First-principles data

r2SCAN run on KBe2B3O7 [C2/c], at T = 300 K finished: lattice thermal conductivity = 4.7 W m-1 K-1, lattice thermal conductivity κ_pure of isotopically pure material = 4.8 W m-1 K-1, lattice contribution to the thermal conductivity with 100 nm grains = 3.7 W m-1 K-1, lattice heat diffusivity = 2.2 mm²/s, specific-heat-weighted anharmonic phonon linewidth in percent of frequency = 1.6
r2SCAN run on TeSeO4 [Cc], neutral missing selenium atom, in the selenium-rich limit finished: unrelaxed E_form = 8.13 eV, variation of the total magnetic moment = 2 μB
r2SCAN+U run on Cu2MnTi3(PO4)6 [P1] finished: Cu 3d partial density of states at the Fermi level per eV per Cu atom = 2.98, Mn 3d partial density of states at the Fermi level per eV per Mn atom = 0.064, Ti 3d partial density of states at the Fermi level per eV per Ti atom = 0.030, P 3p partial density of states at the Fermi level per eV per P atom = 0.010, O 2p partial density of states at the Fermi level per eV per O atom = 0.053
r2SCAN run on Ti5MnFe4 [P4/mmm] finished: mean spins by Hirshfeld partitioning (Mn) = 1.03 μB
r2SCAN run on SrIr4SnP2 [P4/mmm] finished: main component Vzz of the EFG tensor at Ir = 21.7 ×10²¹ V/m², EFG asymmetry (Ir) = 0.55
r2SCAN+SOC run on Ta2Mn3Al [P63/mmc] finished: orbital moment per Ta atom (M ∥ c) = -0.009 μB, orbital moment per Mn atom (M ∥ c) = -0.009 μB, m_orb(Mn) for M ∥ [1 −1 0] = 0.011 μB
r2SCAN+U run on EuAuAs [P6_3/mmc] finished: Curie-Weiss temperature θCW = -4.4 K; vs experimental value: Curie-Weiss temperature 3.3 K (along c, from a Curie–Weiss fit, on a single crystal)
r2SCAN run on V3Al [P4/mmm] (remark: The state that began with all its spins parallel has lost its moments, and lies 89 meV per spin above this order in r2SCAN, which is far less than parallel spins do in the model. So its spins don't follow the model, and none of these values can be relied on) finished: Curie-Weiss temperature θCW = -848 K